- cubic Mn3Ga [Fm-3m]: OFR2 mean atomic volume 12.0 Å³/atom
- B2S3 [Imm2]: r2SCAN mean atomic volume 14.3 Å³/atom; vs observed: B2S3 (P21/c): volume = 20.04 Å³/atom (diffraction)
- ordered CsBr0.5Cl2.5 [P2_1/m]: r2SCAN+rVV10 mean atomic volume 33.3 Å³/atom
- La3MnON4 [I4/mcm]: r2SCAN mean atomic volume 14.6 Å³/atom
- Li2AlC [R3m], non-spin-polarized: r2SCAN mean atomic volume 16.0 Å³/atom
- Zn8Si18O41(BO3)2 [C2]: r2SCAN mean atomic volume 13.9 Å³/atom
- Cu2Zn3(AsO4)3 [C2/c]: r2SCAN+U mean atomic volume 12.0 Å³/atom
- AgAuSiSe3 [Cc]: r2SCAN mean atomic volume 25.0 Å³/atom
- Sr4SnTe5 [P-3m1]: r2SCAN+rVV10 mean atomic volume 36.3 Å³/atom
- Ni5SbTe2 [I4/mmm]: r2SCAN+rVV10 mean atomic volume 16.9 Å³/atom
- NiPtS2Br2 [P-3m1]: r2SCAN+rVV10 mean atomic volume 21.0 Å³/atom
- Ba4Cu4Sn19 [I-43m]: r2SCAN+rVV10 mean atomic volume 29.5 Å³/atom
- Y3C2 [R-3m]: r2SCAN mean atomic volume 21.5 Å³/atom
- CdGa2SnAs4 [I-42m]: r2SCAN+rVV10 mean atomic volume 25.1 Å³/atom
- Au3Ge5P6 [I-43m]: r2SCAN+rVV10 mean atomic volume 19.3 Å³/atom
- AcHgIn [P6_3mc]: r2SCAN+rVV10 mean atomic volume 29.6 Å³/atom
- Ti4ReOs3 [Im-3m]: r2SCAN mean atomic volume 14.7 Å³/atom
- NaCdAs [Pbca]: HSEsol mean atomic volume 21.9 Å³/atom; vs observed: NaCdAs (Pnma): volume = 22.71 Å³/atom (diffraction)
- SrMn(CO3)2 [R-3c]: r2SCAN+U mean atomic volume 12.2 Å³/atom
- Fe7Ga5Al19 [R3]: r2SCAN mean atomic volume 13.9 Å³/atom
- LiCoCu2 [P-6m2]: r2SCAN mean atomic volume 11.6 Å³/atom
- Cu3TiTa3O11 [C2/c]: r2SCAN+U mean atomic volume 11.5 Å³/atom
- LiPdTe2 [R-3m]: r2SCAN mean atomic volume 23.4 Å³/atom
- Zn3N2 [R-3c]: HSE06 mean atomic volume 11.3 Å³/atom
- ZnThN2 [Pnma]: HSE06 mean atomic volume 15.1 Å³/atom
- NaMg5CdInO8 [P-1]: r2SCAN mean atomic volume 10.4 Å³/atom
- Ag3CuZnBeSi2Se7S [P1]: r2SCAN mean atomic volume 22.0 Å³/atom
- FeAl2Si [P4_2/mnm]: r2SCAN mean atomic volume 14.8 Å³/atom
- HgSn2Se3 [R3m]: r2SCAN+rVV10 mean atomic volume 28.1 Å³/atom
- Ba5Pd4S [Immm]: r2SCAN mean atomic volume 31.7 Å³/atom
- V2W2O11 [Cmm2]: r2SCAN+U mean atomic volume 13.1 Å³/atom
- SmTm9Bi2Pt2Sn7Ge2SiO42 [C2/m]: r2SCAN mean atomic volume 12.0 Å³/atom